Calculated properties

r2SCAN+rVV10 gives zinc-blende CdTe [#216] a phononic thermal conductivity κ_ph parallel to the crystallographic a axis at 300 K from the BTE at the r2SCAN level of 5.58 W/mK, a lattice thermal conductivity along the b axis at 300 K (BTE, r2SCAN) of 5.58 W/mK, a c-axis lattice thermal conductivity at 300 K from the Boltzmann transport equation with r2SCAN of 5.58 W/mK, a Λ at κ_cum/κ_L = 0.5 (r2SCAN phonon BTE, 300 K) of 158.0 nm, an average LTC at 300 K excluding isotope scattering, from r2SCAN Boltzmann transport calculations of 5.72 W/mK and a 4ph scattering rate Γ_4ph normalised by the total rate for heat-carrying modes at 300 K (BTE with r2SCAN force constants) of 35.1 %. When CdTe (F-43m) is measured, the thermal conductivity is 0.06 W/(cm K) (298 K, approximate value) and the thermal conductivity is 7.5 W/(m K) (300 K).
r2SCAN+rVV10 gives rhombohedral CrSiS3 [#148] (remark: without scattering by spins) a phononic thermal conductivity κ_ph parallel to the crystallographic a axis at 300 K from the BTE at the r2SCAN level of 47.22 W/mK, a lattice thermal conductivity along the b axis at 300 K (BTE, r2SCAN) of 47.22 W/mK, a c-axis lattice thermal conductivity at 300 K from the Boltzmann transport equation with r2SCAN of 2.96 W/mK, an average LTC at 300 K excluding isotope scattering, from r2SCAN Boltzmann transport calculations of 33.12 W/mK and a vdW-corrected r2SCAN phonon thermal conductivity κ_ph in the direction of best heat conduction at 300 K of 47.2 W/mK.
r2SCAN meta-GGA gives MnAlSi [I4mm] a phononic thermal conductivity κ_ph parallel to the crystallographic a axis at 300 K from the BTE at the r2SCAN level of 37.36 W/mK, a lattice thermal conductivity along the b axis at 300 K (BTE, r2SCAN) of 37.36 W/mK, a c-axis lattice thermal conductivity at 300 K from the Boltzmann transport equation with r2SCAN of 32.18 W/mK, a Λ at κ_cum/κ_L = 0.5 (r2SCAN phonon BTE, 300 K) of 29.3 nm, an average LTC at 300 K excluding isotope scattering, from r2SCAN Boltzmann transport calculations of 36.08 W/mK and a 4ph scattering rate Γ_4ph normalised by the total rate for heat-carrying modes at 300 K (BTE with r2SCAN force constants) of 5.3 %.
r2SCAN+rVV10 predicts that Mg2Al2Se5 [P-3m1] has a phononic thermal conductivity κ_ph parallel to the crystallographic a axis at 300 K from the BTE at the r2SCAN level of 8.36 W/mK, a lattice thermal conductivity along the b axis at 300 K (BTE, r2SCAN) of 8.36 W/mK, a c-axis lattice thermal conductivity at 300 K from the Boltzmann transport equation with r2SCAN of 1.07 W/mK, a Λ at κ_cum/κ_L = 0.5 (r2SCAN phonon BTE, 300 K) of 28.7 nm, an average LTC at 300 K excluding isotope scattering, from r2SCAN Boltzmann transport calculations of 6.17 W/mK and a 4ph scattering rate Γ_4ph normalised by the total rate for heat-carrying modes at 300 K (BTE with r2SCAN force constants) of 7.6 %.
r2SCAN meta-GGA predicts that monoclinic Li2ZnGeSe4 [#7] has a phononic thermal conductivity κ_ph parallel to the crystallographic a axis at 300 K from the BTE at the r2SCAN level of 4.69 W/mK, a lattice thermal conductivity along the b axis at 300 K (BTE, r2SCAN) of 4.24 W/mK, a c-axis lattice thermal conductivity at 300 K from the Boltzmann transport equation with r2SCAN of 4.35 W/mK, a Λ at κ_cum/κ_L = 0.5 (r2SCAN phonon BTE, 300 K) of 88.7 nm, an average LTC at 300 K excluding isotope scattering, from r2SCAN Boltzmann transport calculations of 4.41 W/mK and a 4ph scattering rate Γ_4ph normalised by the total rate for heat-carrying modes at 300 K (BTE with r2SCAN force constants) of 11.7 %.
r2SCAN+rVV10 predicts that cubic PtGeTe [#198] has a phononic thermal conductivity κ_ph parallel to the crystallographic a axis at 300 K from the BTE at the r2SCAN level of 16.50 W/mK, a lattice thermal conductivity along the b axis at 300 K (BTE, r2SCAN) of 16.50 W/mK, a c-axis lattice thermal conductivity at 300 K from the Boltzmann transport equation with r2SCAN of 16.50 W/mK, a Λ at κ_cum/κ_L = 0.5 (r2SCAN phonon BTE, 300 K) of 108.1 nm, an average LTC at 300 K excluding isotope scattering, from r2SCAN Boltzmann transport calculations of 16.95 W/mK and a 4ph scattering rate Γ_4ph normalised by the total rate for heat-carrying modes at 300 K (BTE with r2SCAN force constants) of 2.6 %.
r2SCAN meta-GGA gives orthorhombic Ba2ZnS3 [#62] a phononic thermal conductivity κ_ph parallel to the crystallographic a axis at 300 K from the BTE at the r2SCAN level of 1.29 W/mK, a lattice thermal conductivity along the b axis at 300 K (BTE, r2SCAN) of 2.12 W/mK, a c-axis lattice thermal conductivity at 300 K from the Boltzmann transport equation with r2SCAN of 1.46 W/mK, a Λ at κ_cum/κ_L = 0.5 (r2SCAN phonon BTE, 300 K) of 29.9 nm, an average LTC at 300 K excluding isotope scattering, from r2SCAN Boltzmann transport calculations of 1.63 W/mK and a 4ph scattering rate Γ_4ph normalised by the total rate for heat-carrying modes at 300 K (BTE with r2SCAN force constants) of 6.0 %.
r2SCAN meta-GGA gives rosenhahnite (Ca3Si3O8(OH)2) a phononic thermal conductivity κ_ph parallel to the crystallographic a axis at 300 K from the BTE at the r2SCAN level of 3.50 W/mK, a lattice thermal conductivity along the b axis at 300 K (BTE, r2SCAN) of 3.43 W/mK, a c-axis lattice thermal conductivity at 300 K from the Boltzmann transport equation with r2SCAN of 3.57 W/mK, a Λ at κ_cum/κ_L = 0.5 (r2SCAN phonon BTE, 300 K) of 16.7 nm, an average LTC at 300 K excluding isotope scattering, from r2SCAN Boltzmann transport calculations of 3.60 W/mK and a 4ph scattering rate Γ_4ph normalised by the total rate for heat-carrying modes at 300 K (BTE with r2SCAN force constants) of 13.0 %.
r2SCAN+rVV10 predicts that orthorhombic ScSI [#59] has a phononic thermal conductivity κ_ph parallel to the crystallographic a axis at 300 K from the BTE at the r2SCAN level of 6.72 W/mK, a lattice thermal conductivity along the b axis at 300 K (BTE, r2SCAN) of 5.11 W/mK, a c-axis lattice thermal conductivity at 300 K from the Boltzmann transport equation with r2SCAN of 0.70 W/mK, a Λ at κ_cum/κ_L = 0.5 (r2SCAN phonon BTE, 300 K) of 16.6 nm, an average LTC at 300 K excluding isotope scattering, from r2SCAN Boltzmann transport calculations of 4.19 W/mK and a 4ph scattering rate Γ_4ph normalised by the total rate for heat-carrying modes at 300 K (BTE with r2SCAN force constants) of 13.8 %.
r2SCAN meta-GGA gives rhombohedral NaSmS2 [#166] a phononic thermal conductivity κ_ph parallel to the crystallographic a axis at 300 K from the BTE at the r2SCAN level of 4.49 W/mK, a lattice thermal conductivity along the b axis at 300 K (BTE, r2SCAN) of 4.49 W/mK, a c-axis lattice thermal conductivity at 300 K from the Boltzmann transport equation with r2SCAN of 1.88 W/mK, a Λ at κ_cum/κ_L = 0.5 (r2SCAN phonon BTE, 300 K) of 19.1 nm, an average LTC at 300 K excluding isotope scattering, from r2SCAN Boltzmann transport calculations of 3.71 W/mK and a 4ph scattering rate Γ_4ph normalised by the total rate for heat-carrying modes at 300 K (BTE with r2SCAN force constants) of 10.0 %.
r2SCAN meta-GGA predicts that orthorhombic Mg3WN4 [#31] has a phononic thermal conductivity κ_ph parallel to the crystallographic a axis at 300 K from the BTE at the r2SCAN level of 38.42 W/mK, a lattice thermal conductivity along the b axis at 300 K (BTE, r2SCAN) of 31.36 W/mK, a c-axis lattice thermal conductivity at 300 K from the Boltzmann transport equation with r2SCAN of 40.54 W/mK, a Λ at κ_cum/κ_L = 0.5 (r2SCAN phonon BTE, 300 K) of 203.7 nm, an average LTC at 300 K excluding isotope scattering, from r2SCAN Boltzmann transport calculations of 38.20 W/mK and a 4ph scattering rate Γ_4ph normalised by the total rate for heat-carrying modes at 300 K (BTE with r2SCAN force constants) of 2.1 %.
r2SCAN meta-GGA predicts that ZnWO4 [P2/c] has a phononic thermal conductivity κ_ph parallel to the crystallographic a axis at 300 K from the BTE at the r2SCAN level of 4.17 W/mK, a lattice thermal conductivity along the b axis at 300 K (BTE, r2SCAN) of 2.57 W/mK, a c-axis lattice thermal conductivity at 300 K from the Boltzmann transport equation with r2SCAN of 6.36 W/mK, a Λ at κ_cum/κ_L = 0.5 (r2SCAN phonon BTE, 300 K) of 12.1 nm, an average LTC at 300 K excluding isotope scattering, from r2SCAN Boltzmann transport calculations of 4.39 W/mK and a 4ph scattering rate Γ_4ph normalised by the total rate for heat-carrying modes at 300 K (BTE with r2SCAN force constants) of 8.3 %. Experiment gives ZnWO4 (P2/c) a thermal conductivity of 4.54 W/(m K) (along c, 300 K, steady-state longitudinal heat flow).